ordered Mg0.5Cd0.5SnO3 (space group R3); SevenNet-0 (machine-learned potential); elastic constant C44: 40.35 GPa; polycrystalline Poisson's ratio ν (Hill average): 0.330; longitudinal sound speed in the polycrystalline material: 5.670 km s⁻¹; aggregate shear-wave velocity VS: 2.854 km s⁻¹; Debye temperature ΘD from the average sound velocity: 409.4 K
ScGa2AlO6 (space group Cm), +1.5% biaxial strain in the (100) plane; DFT-PBE; theoretical band gap Eg: 2.61 eV
ordered Ga0.75In0.25N (space group Amm2); DFT-PBE (remark: doubtful: it includes the strain energy of another functional's geometry); enthalpy of formation: -0.28 eV atom⁻¹
Y2GeSiO7 (space group Cm), +1.5% uniaxial deformation along [001]; DFT-PBEsol; theoretical smallest direct gap: 4.315 eV
SbScSe2Te (space group R3m); SevenNet-0+D3(BJ) (machine-learned potential) (remark: doubtful: it relaxed to a cell whose proportions differ from the given one's by over 8%; without LO-TO splitting); highest Γ-point phonon frequency: 240 cm⁻¹
Al3P2As (space group P3m1), (0001) plane strained biaxially by -2.4%, remaining dimensions unchanged; DFT-PBEsol; energy relative to the unstrained structure: 16.41 meV atom⁻¹; average in-plane normal stress (+ tensile, − compressive): -5.331 GPa
TaReSe4, ultrathin sheet; DFT-PBE; conduction band minimum below the vacuum level: 4.09 eV
bcc titanium; DFT (LDA); volume: 15.8 Å³/atom; vs expt.: volume = 17.68 Å³/atom (298 K, diffraction)
CuAlNBr (space group I212121), under biaxial strain of -1.6% in the (001) plane; DFT-PBEsol; energy relative to the unstrained structure: 5.247 meV atom⁻¹; average in-plane normal stress (+ tensile, − compressive): -3.245 GPa
ordered W0.5Mo0.5S0.75Se1.25 (space group Pm), under biaxial strain of +2.4% in the (001) plane; DFT (LDA) (remark: doubtful); electron effective mass: 0.59 mₑ
VReSe2S2, sheet, +1% uniaxial strain in its plane, at right angles to a shortest lattice vector; PW91 (remark: doubtful); conduction band minimum below the vacuum level: 4.30 eV
Ta3PtSi4 (space group Pm); vdW-DF-cx (remark: doubtful: it includes the strain energy of another functional's geometry); enthalpy of formation: -0.32 eV atom⁻¹